Simulation summary

Q: What does DFT (r2SCAN) give for GaIn2Si3Sr6 (C2)?
A: The density of states within about 0.4 eV of the Fermi level is 0.387 states/eV per atom, the highest zone-centre vibration of the computed cell is 251.0 cm⁻¹ and the energy of mixing from Sr2InSi and Sr2GaSi in the Amm2 structure is 3.272 meV/atom.

Q: What does hybrid DFT (HSE06) give for CdCs2La2Se6Zn (Amm2) (on the lattice of Cs2La2ZnCdTe6)?
A: The computed band gap is 2.8 eV.

Task: estimate the hybrid DFT (HSE06) result for CaPb2S3 (P-3m1).
Answer: computed smallest direct gap 1.708 eV

Q: What does DFT (LDA) give for FeSi (Pm-3m) (+2% biaxial strain in the (110) plane, other dimensions held) (remark: doubtful)?
A: The mean Fermi velocity is 1.692 10⁵ m/s.

Q: What does MACE-MPA-0 (machine-learned potential) give for MgSY3 (Pm-3m)?
A: The volume is 28 Å³ per atom.

Task: estimate the DFT (r2SCAN) result for Al2As3In2Sb (R3m) (remark: without LO-TO splitting).
Answer: highest zone-center phonon 362 cm⁻¹

Q: What does EAM (force field) give for Mo2Ni (I4/mcm)?
A: The lowest optical phonon at the zone centre (negative if imaginary) is 152.1 cm⁻¹.

Task: estimate the LDA (VWN) result for AsBe2Na2P (Imma) (remark: doubtful: it includes the strain energy of another functional's geometry).
Answer: energy of mixing from NaBeP and NaBeAs in the P4/nmm structure 0.963 meV/atom

Q: What does PBEsol+DMFT give for Ca3CoC4 (C2/m) (-0.5% biaxial strain in the (100) plane)?
A: The largest lasting moment of a d shell in the paramagnet is 0.400 μB, the largest instantaneous moment of a d shell is 1.371 μB and the mass enhancement of the quasiparticles is 1.726.

Q: What does DFT-PBEsol give for CaCu2S4Si (I-42m)?
A: The hole mass (harmonic mean over directions) is 0.768 m_e, the shear modulus (Hill average) is 15.71 GPa, the Young's modulus (Hill average) is 43.77 GPa, the elastic constant C11 is 113.1 GPa and the elastic constant C12 is 79.26 GPa.

Q: What does DFT (r2SCAN) give for Ga2In2SSe3 (Pm)?
A: The density is 4.371 g/cm³, the mean distance to the nearest neighbour is 2.452 Å, the lattice constant a is 6.894 Å, the lattice constant b is 3.839 Å, the lattice constant c is 9.687 Å and the β of the conventional cell is 109.0 °.

Task: estimate the GAM result for Ti2Ir (I4/mcm) (on the lattice of Zr2Ir).
Answer: lowest optical phonon at the zone centre (negative if imaginary) 40.64 cm⁻¹

Task: estimate the rVV10 result for MnSe2 (P63/mmc) (remark: not the ground state; doubtful: it relaxed to a cell whose proportions differ from the given one's by over 8%).
Answer: volume 20 Å³ per atom
As measured, MnSe2 (Pa-3) has a volume of 22.02 Å³/atom (diffraction).

Task: estimate the PET-OMat-S (machine-learned potential) result for Ba2IrNiO6 (Fm-3m) (+1% biaxial strain in the (001) plane).
Answer: lowest optical phonon at the zone centre (negative if imaginary) 91.15 cm⁻¹

Q: What does PBEsol+D3(BJ) give for GaIn2P3 (P3m1) (-2.25% biaxial strain in the (0001) plane)?
A: The volume is 22 Å³ per atom.

Q: What does DFT (LDA) give for Sc2SbSe (P4/mmm)?
A: The formation energy is -1.4 eV per atom.

Task: estimate the DFT-PBEsol result for SeZn (Fm-3m) (+2% biaxial strain in the (001) plane).
Answer: density of states within about 0.2 eV of the Fermi level 0.355 states/eV per atom, mean Fermi velocity 4.758 10⁵ m/s, energy relative to the unstrained cell 6.360 meV/atom and mean in-plane stress, positive in tension 2.671 GPa

Task: estimate the RS-DDH result for AlLuO8Ta2 (P2/m) (on the lattice of ScAlTa2O8).
Answer: computed smallest direct gap 4.471 eV

Task: estimate the hybrid DFT (HSE06) result for Pd2V3 (I4/mmm) (remark: without LO-TO splitting).
Answer: highest zone-center phonon 344 cm⁻¹

Task: estimate the DFT (LDA) result for LiMgRbSe2 (I-4m2).
Answer: computed smallest direct gap 2.293 eV

Task: estimate the MS1 result for Tl3In2P3S3 (Pmm2).
Answer: computed band gap 0.5 eV

Q: What does DFT (r2SCAN) give for GaO8V3 (Cm) (-3.6% uniaxial strain along [010], other dimensions held)?
A: The largest spin moment on one atom is 0.732 μB, the energy relative to the unstrained cell is 16.38 meV/atom and the uniaxial stress, positive in tension is -13.64 GPa.

Task: estimate the hybrid DFT (HSE06) result for CsBeAs (P-6m2) (remark: doubtful: it includes the strain energy of another functional's geometry).
Answer: formation energy -0.4 eV per atom

Q: What does r2SCAN+D3(BJ) give for wurtzite HgS (P63mc) (remark: doubtful)?
A: The formation energy is -0.2 eV per atom.
As measured, HgS (P3121) has a formation enthalpy of -58.2 kJ/mol (298 K, red form).

Task: estimate the DFT-PBEsol result for PbRhF6 (R-3).
Answer: formation energy -1.8 eV per atom

Task: estimate the hybrid DFT (HSE06) result for Mg2AgAl (P63/mmc) (remark: doubtful: it includes the strain energy of another functional's geometry).
Answer: formation energy -0.1 eV per atom

Q: What does PET-OMat-S (machine-learned potential) give for ordered InP0.5Sb0.5 (C2/m)?
A: The formation energy is 0.0 eV per atom.

Q: What does optB88-vdW give for Zn (Fm-3m) (remark: doubtful: it includes the strain energy of another functional's geometry)?
A: The energy relative to the hcp structure is 37.73 meV/atom.

Task: estimate the BEEF-vdW result for Pd2PtSe6 (R-3).
Answer: density of states within about 0.4 eV of the Fermi level 0.400 states/eV per atom and highest zone-centre vibration of the computed cell 214.3 cm⁻¹

Q: What does rev-vdW-DF2 give for PtRu2Ta (I-4m2)?
A: The density of states within about 0.2 eV of the Fermi level is 0.670 states/eV per atom and the mean Fermi velocity is 3.928 10⁵ m/s.

Q: What does PET-OMAD-S (machine-learned potential) give for ZrTiNbGa (Cmm2)?
A: The volume is 18 Å³ per atom.

Q: What does N12 give for MgGa2SnN4 (I-42m)?
A: The hole mass (harmonic mean over directions) is 0.401 m_e.